A surface N atom (bonded to 2 Si, and to Hf of the adsorbate; 0.4 Å below the adsorbate-free surface's top heavy atom; one of 3 alike) beside the adsorbed product of the step HfCl3* → HfCl2* + Cl* (earlier: HfCl4 dissociates at its bond to Cl) on bare β-Si3N4 (0001) surface (adsorbed at an areal density of 0.67/nm²) was studied in PBEsol ΔSCF on r2SCAN+rVV10 geometries (remark: its lab check passed, but had no case like this; the surface is metastable, as it has a lower form; the product may have lower forms), where its core-level N 1s binding energy (from the vacuum level of the adsorbate-free surface, calibrated to one measured line) equals 402.06 eV and its core-level N 1s binding-energy shift (relative to the substrate's own line) equals -0.75 eV. Within harmonic transition-state theory on optB88-vdW//rev-vdW-DF2, CH3CH2CHC* → CH3CHCHC* + H* on Al/Sc-terminated Al3Sc(111) (remark: the same calculation in rev-vdW-DF2 missed its lab check on barriers) is found to have a log10 of the forward rate constant in s⁻¹ (200 °C) of 6.9, a log10 of the forward rate constant in s⁻¹ (300 °C) of 7.9, a log10 of the forward rate constant in s⁻¹ (400 °C) of 8.5 and a log10 of the backward rate constant in s⁻¹ (300 °C, per site at unit coverages) of 8.6. C on O's site next to a vacancy of O in bixbyite In2O3 (Ia-3) (charge 0, atom: In with 4 O at 2.09 to 2.31 Å and 1 C at 2.12 Å, 2.1 Å from the defect) was studied in r2SCAN, where its Bader charge of In (ground state) equals 1.52 e and its change in the Bader charge of In (from the perfect crystal) equals -0.41 e. Within HSE06-D3(BJ)//r2SCAN+rVV10, the etch step (*O)SiF3 + HF(g) → *OH + SiF4(g) (HF breaking the last Si-O back bond; once the site has reacted with 2 HF) on a-SiO2 (1.4 free OH nm⁻²) (Si center with bond distances of 1.56, 1.57 and 1.58 Å to F and 1.59 Å to O before reaction, 1.59 Å bond cleaved, 1.45 nm² simulation cell) (remark: r2SCAN+rVV10 missed its lab check on barriers; one patch of a glass that a learned potential made; one site of one small amorphous model; the surface is metastable, as it has a lower form) is found to have an activation barrier (from the adsorbed state) of 1.18 eV, a transition-state energy (relative to the separated reactants) of 0.75 eV, a reverse barrier (from the adsorbed products) of 0.89 eV and an overall barrier (largest rise from any state to a later one, desorption included) of 1.18 eV. Measurements on NiAl (CsCl structure (B2), Pm-3m) find a work function of 4.81 eV ((110) face, photoemission low-energy cutoff). Within LDA on rescaled PBEsol geometries, a (430) slab of nickel monoaluminide (Pm-3m) (unreconstructed, vicinal to (110), second most stable step-edge termination (PBEsol, mid-range chemical potentials), lowest-coordinated atom 8-fold Ni, deficit of 0.5 Al atoms per period relative to bulk plus terraces) (remark: not checked against measurements) is found to have a work function of 4.91 eV. Within r2SCAN+rVV10, orthorhombic Pca2_1 Hf0.5Zr0.5O2 with Al and Ga on 3.12% and 3.12% of the cation sites and compensating V_O on 1.56% of the O sites (0 GPa, one Hf15Zr15AlGaO63 quasirandom supercell, spatially uniform +P to −P switching, cross-plane oxygen motion through Pbcm) (remark: not checked against measurements) is found to have a switching barrier of 137.1 meV per formula unit, an energy of the reversed state relative to the start, with the dopants left in place of 7.9 meV per formula unit and a spontaneous polarization (half the charge switched along c) of 71.7 μC/cm². Within r2SCAN, cadmium(II) telluride (F-43m) (stretched along [110], otherwise unconstrained) is found to have a distance between the Cd-Te neighbours that the load stretches most (at 0% tensile strain) of 2.838 Å, a distance between the Cd-Te neighbours that the load stretches most (at 1% tensile strain) of 2.843 Å, a distance between the Cd-Te neighbours that the load stretches most (at 2.5% tensile strain) of 2.852 Å, a distance between the Cd-Te neighbours that the load stretches most (at 5% tensile strain) of 2.869 Å, a distance between the Cd-Te neighbours that the load stretches most (at 7.5% tensile strain) of 2.888 Å and a distance between the Cd-Te neighbours that the load stretches most (at 10% tensile strain) of 2.910 Å. Within PBEsol, Ru5/Ru(0001) (lowest-energy geometry found, no chemical reaction with the support) (remark: the same calculation in r2SCAN+rVV10 missed its lab check) is found to have a binding energy per atom against isolated adatoms (positive if bound) of 0.57 eV, an energy per atom relative to the bulk metal of 0.95 eV, a binding energy per atom against free atoms (positive if bound) of 6.82 eV and an energy to split into adsorbed clusters of 3 and 2 atoms of 1.30 eV.